Calculated properties

Ba₃TaTe₅ [P6̄2m] / r²SCAN+rVV10 / magnetization M 0.1 μ_B/atom
Na₂ZnTiO₄ [C2] / DFT (r2SCAN) / magnetization M 0.0 μ_B/atom
copper(I) ferrite (CuFeO₂) [P4₁] / DFT (r2SCAN) / magnetization M 0.0 μ_B/atom; vs experiment: CuFeO2 (delafossite, rhombohedral, R-3m): saturation moment per atom = 1.25 μB (powder, in a saturating field, 8 K, pulsed-field magnetization)
MgMnHg₂ [Fm3̄m] / DFT (r2SCAN) / magnetization M 1.0 μ_B/atom
cesium tin triiodide (CsSnI₃) [C2/m] / DFT (r2SCAN) / V/N 50 Å^3/atom; vs experiment: CsSnI3 (Pnma): volume = 43.59 Å³/atom (300 K, diffraction)
LiGaSi [P6̄m2] / DFT (r2SCAN) / formation energy -0.2 eV atom⁻¹
Cs₂Mn₄SnTe₃ [Amm2] / DFT (r2SCAN) / theoretical density 5.01 g/cm3 / energy relative to competing phases 80 meV atom⁻¹ / atomisation energy per atom 3.09 eV atom⁻¹
Mn₄NiSn₄ [P6₃/mmc] / DFT (r2SCAN) / magnetization M 0.0 μ_B/atom
AlCrF₆ [Fm3̄m] / DFT-PBE / elastic shear modulus 62 GPa / tensile modulus 158 GPa
MnB₂O₄ [I4̄] / r²SCAN+U / maximum magnetic moment on an individual atom 4.18 μB / magnetization 0.00 T / energy of the lowest non-ferromagnetic order relative to the ferromagnetic state -14.2 meV per magnetic atom
WCl4 [C2] / r²SCAN+U+rVV10 / computed smallest valence-to-conduction band separation at the same k-point 1.62 eV
CaCo₂MnO₆ [Cmcm] / r²SCAN+U / formation energy -1.9 eV atom⁻¹
RbPdCrF6 [F-43m] / r²SCAN+U / theoretical density 4.33 g/cm3
RbAu₂As [I4₁/amd] / DFT (r2SCAN) / V/N 34 Å^3/atom
Li₃OsO₄ [P2/c] / DFT (r2SCAN) / maximum magnetic moment on an individual atom 1.24 μB / magnetization 0.00 T / energy of the lowest non-ferromagnetic order relative to the ferromagnetic state -40 meV per magnetic atom
TiTeBr [Pm] / DFT (r2SCAN) / formation energy -1.1 eV atom⁻¹
Li₄SnS₃ [Pmmn] / DFT (r2SCAN) / formation energy -1.2 eV atom⁻¹
Li6OS2 [Fm-3m] / DFT-PBE / elastic shear modulus 23 GPa / tensile modulus 57 GPa
WOsB [C2/m] / DFT (r2SCAN) / formation energy -0.2 eV atom⁻¹
rock-salt europium monosulfide / DFT-PBE / formation energy -2.2 eV atom⁻¹; vs experiment: formation enthalpy = -106.7 kcal/mol (298 K)
wurtz-kesterite copper zinc tin sulfide / hybrid DFT (HSE06) / computed band-gap energy 1.4 eV
Fe3Ge4As3 [Im-3m] / DFT (r2SCAN) / formation energy 0.1 eV atom⁻¹
NaSbSe₂ [C2/c] / DFT (r2SCAN) / theoretical density 4.59 g/cm3 / energy relative to competing phases -57 meV atom⁻¹ / atomisation energy per atom 2.93 eV atom⁻¹; vs experiment: NaSbSe2 (β, NaCl type, high-temperature modification, Fm-3m): density = 4.73 g/cm³ (X-ray density)
sulvanite-type copper tantalum sulfide [P4̄3m] / DFT (r2SCAN) / bulk modulus B0 42 GPa